Q: What does GGA-PBEsol give for LiScSe2 (Imma, #74)?
A: The hole mass (harmonic mean over directions) is 0.352 m_e.

Task: estimate the r²SCAN result for Ta4InTe4Se4 (F-43m) (remark: doubtful: the average over energy may be far from the value at the Fermi level itself, and can even change the other way).
Answer: density of states within about 0.4 eV of the Fermi level 0.602 states/eV per atom

Q: What does PET-MAD-S 1.6+D3(BJ) (machine-learned potential) give for B3 AlP (uniaxially strained by +1.5% along [001], zero transverse strain)?
A: The energy relative to the unstrained cell is 1.890 meV/atom and the uniaxial stress, positive in tension is 1.915 GPa.

Task: estimate the HSE06@PBE result for wurtzite ZnO (P63mc) (-1.5% biaxial strain in the (0001) plane).
Answer: theoretical smallest direct gap 2.569 eV
Experiment gives unstrained ZnO (P63mc) a band gap of 3.4 eV (298 K).

Task: estimate the GGA-PBE result for BiSbTe3 (Cc, #9) (remark: doubtful: the gap is so narrow that the bands may be inverted).
Answer: hole mass (harmonic mean over directions) 0.555 m_e
Experimentally, BiSbTe3 (R-3m) has a hole mass of 0.14 m_e (single crystal, cyclotron mass, p-type metallic sample, Shubnikov-de Haas oscillations).

Task: estimate the GGA-PBEsol result for MgLaLuO4 (I4mm, #107) (under 3 GPa pressure).
Answer: lattice constant a 3.781 Å, lattice constant c 11.91 Å, density 7.842 g/cm³, mean distance to the nearest neighbour 2.037 Å, shortest distance from O to its first shell of neighbours 1.891 Å and longest distance from O to its first shell of neighbours 2.260 Å

Q: What does SevenNet-l3i5 (machine-learned potential) give for MgSnN2 (P3m1, #156)?
A: The formation energy is -0.28 eV per atom.

Task: estimate the rSCAN result for RuMo (P3m1).
Answer: density of states within about 0.2 eV of the Fermi level 0.836 states/eV per atom

Task: estimate the PBEsol+D3 result for GeO2 (C2/c, #15).
Answer: volume 14.1 Å³ per atom
Experiment gives GeO2 (P42/mnm) a volume of 9.26 Å³/atom (diffraction).

Q: What does GGA-PBE give for tetragonal scheelite BiVO4 (initialized in the C2/c phase)?
A: The theoretical band gap is 2.17 eV.

Q: What does PBE+U give for PtFeF4 (I4/mcm)?
A: The volume is 12.6 Å³ per atom.

Q: What does GGA-PBE give for LaSc2BiO6 (R32, #155)?
A: The formation energy is -2.90 eV per atom.

Q: What does rSCAN give for FePb2TaO6 (Pmna, #53) (remark: not the ground state)?
A: The density of states within about 0.4 eV of the Fermi level is 0.099 states/eV per atom, the spin polarisation near the Fermi level is -50.14 % and the largest spin moment on one atom is 4.019 μB.
Experiment gives FePb2TaO6 (alloy, R3m) an ordered moment of 3.08 μB (for Fe, 10 K, neutron powder diffraction).

Q: What does PET-MAD-S 1.6 (machine-learned potential) give for CdSiN2 (R3m, #160)?
A: The formation energy is -0.25 eV per atom.

Q: What does HSEsol give for Ba2CaB2O6 (C2/m, #12) (-2% equibiaxial strain in (001))?
A: The theoretical smallest direct gap is 5.736 eV.

Task: estimate the rigid-ion Morse (force field) result for tetragonal ZrO2 (remark: doubtful: this method may have relaxed the cell to another structure than the given one).
Answer: elastic constant C44 111.1 GPa, Poisson's ratio (Hill average) 0.273, longitudinal speed of sound in a polycrystal 9.152 km/s, transverse speed of sound in a polycrystal 5.111 km/s and elastic Debye temperature 761.6 K
In experiments on it, the Poisson's ratio is 0.32 (tetragonal, ceramic). In experiments on ZrO2 (phase not stated), the longitudinal speed of sound is 7020 m/s (ceramic, sample density 5.70 g/cm3) and the transverse speed of sound is 3660 m/s (ceramic, sample density 5.70 g/cm3).

Task: estimate the SevenNet-l3i5+D3(BJ) (machine-learned potential) result for Ba2ZrSnO6 (P4/mmm, #123).
Answer: bulk modulus 151 GPa

Task: estimate the GGA-PBEsol result for Cu2ZnSnO4 (P-3m1, #164) (+1.5% equibiaxial strain in (0001)) (remark: doubtful).
Answer: net magnetic moment 0.07 μB per atom

Task: estimate the GGA-PBEsol result for BaPbHf2O6 (P4/mmm, #123) ([110]–[001] shear strain: +6.75%).
Answer: theoretical smallest direct gap 3.296 eV

Task: estimate the GGA-PBE result for GeSi2O6 (C2, #5) (uniaxially strained by +2% along [001], zero transverse strain).
Answer: lowest optical phonon at the zone centre (negative if imaginary) 110.9 cm⁻¹

Q: What does LAK give for Sb10Te3 (R-3m, #166) (-3% equibiaxial strain in (0001))?
A: The density of states within about 0.4 eV of the Fermi level is 0.218 states/eV per atom.

Q: What does HSE give for In3P2As (Imm2) (+4.5% uniaxial strain along [100], other dimensions held)?
A: The theoretical smallest direct gap is 0.490 eV.

Q: What does DFT-LDA give for La2FeCoSi2 (P-4m2) (-1.5% biaxial strain in the (100) plane)?
A: The density of states within about 0.2 eV of the Fermi level is 0.526 states/eV per atom.

Task: estimate the r²SCAN result for Hf3Pt (P63/mmc, #194) (under 10 GPa pressure).
Answer: volume 18.4 Å³ per atom

Q: What does DFT-LDA give for Ga3PSb2 (I-4m2)?
A: The volume is 24.9 Å³ per atom.

Q: What does GGA-PBE give for La2CdS4 (Fd-3m, #227)?
A: The density is 4.215 g/cm³, the mean distance to the nearest neighbour is 2.714 Å, the lattice constant a is 11.78 Å and the mean distance from the La site to its 6 nearest neighbours is 2.892 Å.
Experimentally, La2CdS4 (Th3P4 type, I-43d) has a density of 5.12 g/cm³ (experimental).

Q: What does GGA-PBE give for TaRu (R-3m, #166)?
A: The density of states within about 0.2 eV of the Fermi level is 1.185 states/eV per atom and the mean Fermi velocity is 4.270 10⁵ m/s.

Task: estimate the MACE-MPA-0 (machine-learned potential) result for Al4P3As (Cm) (+2.4% biaxial strain in the (001) plane).
Answer: energy relative to the unstrained cell 10.62 meV/atom and mean in-plane stress, positive in tension 3.282 GPa

Task: estimate the PET-MAD-S 1.6 (machine-learned potential) result for CsLuF4 (R-3m).
Answer: lowest optical phonon at the zone centre (negative if imaginary) 53.78 cm⁻¹

Q: What does r²SCAN+rVV10 give for Mo2STe3 (P3m1)?
A: The theoretical smallest direct gap is 0.601 eV.

Task: estimate the rSCAN result for a 2D sheet of SnO (remark: doubtful: it relaxed to a cell whose proportions differ from the given one's by over 8%).
Answer: ionization potential 5.73 eV

Task: estimate the DFT-LDA result for TiSnS2Se2 (Pm, #6).
Answer: density of states within about 0.2 eV of the Fermi level 0.244 states/eV per atom